{"compound": "orthorhombic CsLaTe3Zn", "space_group": "Cmcm, #63", "method": "DFT (PBEsol)", "enthalpy of formation [eV/atom]": -1.12}
{"compound": "CsNaH4N2", "space_group": "Pm", "method": "AFQMC", "cohesive energy Ec [eV/atom]": 2.980}
{"compound": "monoclinic GaNbNi4", "space_group": "C2/m, #12", "method": "DFT (PBEsol)", "elastic Debye temperature θD [K]": 396.7}
{"compound": "rhombohedral AlH6Ti", "space_group": "R-3, #148", "system": "in the unit cell of CrAlH6", "method": "DFT (LDA)", "density of states within about 0.2 eV of the Fermi energy [states/eV per atom]": 0.449, "electron spin polarization in an energy window around EF [%]": 71.93, "largest local magnetic moment (spin contribution) [Bohr magnetons]": 0.493}
{"compound": "AgSn2", "space_group": "P63/mmc", "method": "optB88-vdW", "density of states within about 0.2 eV of the Fermi energy [states/eV per atom]": 0.405}
{"compound": "triclinic Cu2GeHgSSe2Te", "space_group": "P1, #1", "method": "PET-OMAD-S (machine-learned potential)", "bulk modulus K [GPa]": 61}
{"compound": "tetragonal As4BeMgSi2", "space_group": "I-42m, #121", "method": "BEEF-vdW", "electron effective mass m* [mₑ]": 0.17}
{"compound": "MnAl5", "space_group": "P-62m", "system": "+1.5% biaxial strain in the (0001) plane", "method": "SCAN", "calculated band gap [eV]": 0.00}
{"compound": "tetragonal AgAl", "space_group": "P4/nmm, #129", "method": "GAM", "remark": "doubtful: it relaxed to a cell whose proportions differ from the given one's by over 8%", "density of states within about 0.4 eV of the Fermi energy [states/eV per atom]": 0.251}
{"compound": "orthorhombic Au2BaP4", "space_group": "Fddd, #70", "system": "+1% biaxial strain parallel to (010)", "experiment": "unstrained Au2BaP4 (Fddd): volume = 22.54 Å³/atom (293 K, diffraction)", "method": "DFT (PBEsol)", "volume [Å^3/atom]": 22.1}
{"compound": "tetragonal BaCs2H4", "space_group": "I4/mmm, #139", "method": "DFT (r2SCAN)", "volume [Å^3/atom]": 30.0}
{"compound": "monoclinic Ca2GeO8SiSr2", "space_group": "C2, #5", "method": "BLYP+D3(BJ)", "volume [Å^3/atom]": 14.6}